Calculated properties

With B3LYP, we obtain for HgO10Sr2TiV2 in P-1 an energy of formation of -2.75 eV/atom.

Calculations on LiSm2CuO2Se2 in P-4m2 with the study of doping limits (r²SCAN, against HSE06's band edges) yield a p-type doping limit above the valence-band top of -0.72 eV and a n-type doping limit below the conduction-band bottom of 1.92 eV.

With r²SCAN+U, we obtain for Mn15O16 in Pmm2 an energy of formation of -1.95 eV/atom.

Calculations on a Ca dopant on a La site (Ca_La) in La2MgO4 in Cmce with the study of a defect (r²SCAN, against HSE06's band edges, with one trapped carrier's self-interaction removed) yield a defect's formation energy in mid-gap, under the growth that favours it of -0.02 eV.

With HSE06 hybrid DFT, we obtain for B20N20O6Ti3 in P1 a computed band gap of 1.88 eV.

Calculations on AlFe2V in Fm-3m with r2SCAN meta-GGA yield an energy of formation of -0.27 eV/atom.

Calculations on BaSr(O2)2 in P4/mmm with HSE06 hybrid DFT yield a net moment of 0.00 μB/atom.

Calculations on BeS4Zn3 in P-43m with HSE06 hybrid DFT yield a computed band gap of 4.08 eV.

Calculations on CuO3Y in Pbcm with r²SCAN+U yield a mean surface energy of the equilibrium shape of 1.12 J/m², a flatness of the equilibrium shape of 1.35, an elongation of the equilibrium shape of 1.03, a sphericity of the equilibrium shape of 0.88 and a formation energy of a 5 nm particle of -2.199 eV per atom.

With r²SCAN+rVV10, we obtain for La4NiRu2Si in Pm a density of 7.43 g/cm³, an energy above competing phases of 107 meV/atom, a cohesive energy of 5.39 eV/atom and a states at Fermi level of 0.44 per eV per atom.

Calculations on As6O25Sr10 in P-6 with HSE06 hybrid DFT yield a computed least direct gap of 3.62 eV, a density of 4.34 g/cm³ and an energy above competing phases of -4 meV/atom.

Calculations on a (131)-oriented surface of B3OsRu2Zr3 in Amm2 with r2SCAN meta-GGA yield a surface energy of 2.72 J/m2.

Calculations on OsPt7Ru8Sc15V in R3m with r2SCAN meta-GGA yield a bulk modulus of 163 GPa.

With r2SCAN meta-GGA, we obtain for AgInO6Si2 in C2/c an energy of formation of -2.29 eV/atom.

Calculations on KSnAs in P63mc with r2SCAN meta-GGA yield a shear modulus of 19 GPa and a Young's modulus of 46 GPa.

Calculations on As3B4S4 in P312 with r²SCAN+rVV10 yield a volume of 17.9 Å³/atom.

With an optimally tuned hybrid (PBE-based, with a spin-orbit correction), we obtain for In2O5Si in Pnnm a computed excess of the least direct gap over the band gap, by the optimally tuned hybrid of 0.15 eV.

With r²SCAN+U, we obtain for Mn2O5Ti in Cmcm a largest atomic moment of 3.28 μB, a magnetisation of 0.00 T and a lead of parallel spins over the best other order of -31 meV per magnetic atom.

With r2SCAN meta-GGA, we obtain for O28Rb6Ta5V5 in Cm an energy of formation of -2.75 eV/atom.

Calculations on FeNi5Rh2 in I4/mmm with r2SCAN meta-GGA yield a shear modulus of 102 GPa and a Young's modulus of 265 GPa.

With r2SCAN meta-GGA, we obtain for a (1-11)-oriented surface of MoO48Te12W3 in P-1 a surface energy of 1.25 J/m2.

Calculations on As2InLa2PrSb in P4/nmm with r2SCAN meta-GGA yield a volume of 30.4 Å³/atom.

With HSEsol, we obtain for tetragonal SrTiO3 in I4/mcm an energy of formation of -3.39 eV/atom. Experiment gives SrTiO3 (cubic, Pm-3m) a formation enthalpy of -1670.7 kJ/mol (298 K).

With HSE06 hybrid DFT, we obtain for CsN2Ta in I-42d a computed band gap of 3.20 eV. Experimentally, CsN2Ta (Fd-3m) has a band gap of 2.2 eV (powder, diffuse reflectance).